Q: What does r2SCAN+rVV10 give for TeCl2 [C2]?
A: The density is 3.82 g/cm³ and the crystal binding energy relative to isolated atoms is 2.19 eV atom⁻¹.

Q: What does HSE06 give for copper silver sulfide [Cmme]?
A: The calculated band gap is 1.04 eV.
In the lab, AgCuS (room-temperature orthorhombic (beta), Cmc21) shows a band gap of 0.9 eV (optical diffuse reflectance).

Q: What does r2SCAN+rVV10 give for TlPtCsP$_2$ [Cmcm]?
A: The net spin moment is 0.00 μB per atom.

Q: What does r2SCAN+rVV10 give for TaTlK$_2$S$_4$ [P2$_1$] (spin polarization neglected)?
A: The enthalpy of formation is -1.24 eV atom⁻¹.

Task: estimate the phonons alone in PBEsol, at 300 K result for ReMo$_2$Ta$_5$ [P4/mmm].
Answer: electron mean free path λ (300 K) 14.9 nm

Q: What does phonons alone in PBEsol, at 300 K give for ordered Ta$_{0.75}$Nb$_{0.25}$C [R$\bar{3}$m]?
A: The electron mean free path λ (300 K) is 4.5 nm.

Task: estimate the r2SCAN result for LaPbSbO$_6$ [P312].
Answer: electron effective mass m* 0.53 m_e

Task: estimate the r2SCAN+rVV10 result for Li2BaSrBi2 [P-3m1].
Answer: DOS effective mass of electrons m$_{de}$ 1.20 m_e, effective electron mass m$_n$* in the direction of lowest mass 0.29 m_e, electron effective mass in the heaviest direction 1.17 m_e, energy separation to the next conduction band at the CBM 0.88 eV, valence-band DOS effective mass 0.32 m_e and m$_h$* along the lightest direction 0.10 m_e

Task: estimate the r2SCAN+rVV10 result for Cu3In3Te4I4 [P-4].
Answer: enthalpy of formation -0.39 eV atom⁻¹

Q: What does r2SCAN give for AuCaN [P4$_2$/mmc]?
A: The density is 7.89 g/cm³, the energy above the lowest-energy combination of other phases is 215 meV per atom and the density of states at the Fermi energy is 0.06 per eV per atom.

Q: What does PBEsol give for CsCl-type MgRh [Pm-3m]?
A: The ω$_{ln}$ is 13.7 meV, the λ⟨ω²⟩ is 55 meV² and the μ₀H_c(0 K) is 0 mT.

Q: What does HSE06 give for WKB$_3$O$_8$ [P1]?
A: The calculated E$_g$ (direct) is 4.90 eV.